## MgZnO2 in P4/mmm
HSE06@PBE results
calculated band gap: 3.73 eV
observed: MgZnO2 (alloy, P63mc): band gap 4.5 eV (film)

## Bi2Te2S, sheet, two layers, turned 180°, Te over S
HSE06@PBE results
electron affinity: 4.36 eV